Calculated properties

With r²SCAN, we obtain for PdNi3FeZr in No. 160 a volume of 13.6 Å³ per atom. With rev-vdW-DF2, we obtain for the (010) surface of Mg5Rh6Sn in Cmmm (19.7 Å film) a work function of 4.48 eV. With LDA, we obtain for a neutral Sn monovacancy (V(Sn)) in SnHgSe in No. 67 (supercell size: 24 atoms) a density of states within about 0.4 eV of the Fermi level of 0.287 states/eV per atom. With HSE06, we obtain for the (100) surface of MnPtCu2 in I4/mmm (3.7 Å film) a calculated band gap of 0.00 eV. Calculations on FeMnSi in No. 189 with r²SCAN yield a magnetic moment of 1.66 μB per atom. Calculations on the MoW2Nb2Ta(010) surface in No. 38 (film thickness 4.5 Å) with r²SCAN yield a mean distance to the nearest neighbour of 2.625 Å, a distance between the film's outermost nuclei of 2.449 Å and a shortest distance between two atoms of 2.515 Å. With PBEsol, we obtain for Ga2GeSe in No. 122 a volume of 23.6 Å³ per atom. Calculations on a neutral S vacancy (site 6 of 7) in Hf2Zr2S7Se in P3m1 (48-atom cell) with HLE16 yield a largest spin moment on one atom of 0.477 μB. With HSEsol+SOC, we obtain for BiGaTeO6 in P312 a calculated band gap of 2.96 eV. Experimentally, it has a band gap of 3.49 eV (298 K, UV-vis diffuse reflectance). Calculations on Hf6VZn5 in Cmmm with r²SCAN (remark: doubtful) yield a bulk modulus of 123 GPa. With PBEsol, we obtain for a neutral F monovacancy (V(F)) in Cu2SrBaS2F2 in No. 99 (supercell size: 32 atoms) a largest spin moment on one atom of 0.029 μB. Calculations on FeMn2B2 in No. 127 with HISS yield a calculated band gap of 0.00 eV. Calculations on CuBiIn4Se8 in R3m with GAM yield a calculated gap between filled and empty levels of 0.000 eV. Calculations on Cu substituting for Si (Cu(Si)) in Mn5Si3-type Zr5Si3 in No. 193 (substituted fraction x = 1/12) with r²SCAN (remark: doubtful) yield a substitution energy of 2.27 eV. With PBEsol, we obtain for a neutral H interstitial (H(i)) in ordered Mg0.25Cd0.75O in No. 65 (vs. pure elements, 32 atoms/cell) a formation energy of 0.64 eV. Calculations on the (010) surface of LuSeO3F in P21/m (13.8 Å film) with r²SCAN+rVV10 yield an ionization energy of 7.01 eV. With HSEsol, we obtain for PtBa2As2 in No. 12 a density of states within about 0.4 eV of the Fermi level of 0.312 states/eV per atom. Calculations on Ni6Sc2Si in No. 164 with PET-OMat-S (machine-learned potential) yield an elastic constant C44 of 24.97 GPa, a Poisson's ratio (Hill average) of 0.378, a longitudinal speed of sound in a polycrystal of 5.645 km/s, a transverse speed of sound in a polycrystal of 2.503 km/s and an elastic Debye temperature of 356.9 K. Calculations on GaAs in P42/mnm with PBEsol yield a shear modulus (Hill average) of 25.79 GPa, a Young's modulus (Hill average) of 68.31 GPa, an elastic constant C11 of 83.65 GPa, an elastic constant C12 of 61.94 GPa, an elastic constant C13 of 40.36 GPa and an elastic constant C33 of 133.8 GPa. Measurements on GaAs (F-43m) find a shear modulus of 46.6 GPa and a Young's modulus of 117 GPa. Calculations on a neutral O monovacancy (V(O)) (next to 1 Hf and 2 Ti) in Ti2WHfO8 in No. 21 (supercell size: 36 atoms) with HSE06 yield a density of states within about 0.4 eV of the Fermi level of 0.085 states/eV per atom, a spin polarisation near the Fermi level of 95.49 %, a net spin moment of the cell of 6 μB and a largest spin moment on one atom of 0.882 μB. Calculations on In5CoYb in No. 123 with HSE03 (remark: doubtful) yield a density of states within about 0.4 eV of the Fermi level of 0.385 states/eV per atom. Calculations on Ag substituting for Hg (Ag(Hg)) in ordered Mg0.75Hg0.25Se in No. 31 (substituted fraction x = 1/4) with r²SCAN yield a substitution energy of 1.32 eV. With MACE-MPA-0 (machine-learned potential), we obtain for Al3NiCoRh in No. 99 a volume of 12.4 Å³ per atom. With PET-OMat-S (machine-learned potential), we obtain for Cd substituting for In (Cd(In)) (site 1 of 3) in ordered In0.6Ga0.4P in No. 8 (substituted fraction x = 1/9) a substitution energy of 0.65 eV. Calculations on TlK2AsCl6 in No. 146 with r²SCAN yield a calculated widest gap near the Fermi level of 2.492 eV and a calculated gap between filled and empty levels of 2.492 eV. With r²SCAN, we obtain for the SnMgK2Te4(100) surface in No. 121 (film thickness 17.1 Å) a calculated smallest direct gap of 1.490 eV. Calculations on the CoIr(10-11) surface in No. 166 (film thickness 6.8 Å) with HSE06 yield a calculated band gap of 0.00 eV. With PBEsol0, we obtain for ordered Ba0.25Sr0.75S in No. 65 a calculated widest gap near the Fermi level of 3.910 eV and a calculated gap between filled and empty levels of 3.910 eV. Calculations on the (10-10) surface of CaHfN2 in R-3m (9.4 Å film) with HSE12s (remark: doubtful) yield a work function of 3.97 eV. With HSE06, we obtain for the Al2FeMn(110) surface in No. 225 (film thickness 6.1 Å) (remark: doubtful: it includes the strain energy of another functional's geometry) a surface energy of 1.09 J/m². With HSE06, we obtain for neutral antisite Ge on the Si sublattice (Ge(Si)) in Fe2La2GeSi in No. 99 (vs. pure elements, 24 atoms/cell) (remark: doubtful: it includes the strain energy of another functional's geometry) a formation energy of 0.30 eV. With PBEsol, we obtain for a neutral C interstitial in Ni2Cu3Al3 in P-62m (24-atom cell, from the pure elements) a formation energy of 2.18 eV.